{"compound": "α-cesium lead iodide", "method": "r²SCAN", "average volume per atom [Å³/atom]": 51.2, "lab value": "CsPbI3 (Pnma): volume 47.46 Å³/atom (295 K, diffraction)"}
{"compound": "Pb₂CdSnTe₄", "space_group": "I4/mmm", "method": "r²SCAN", "average volume per atom [Å³/atom]": 32.6}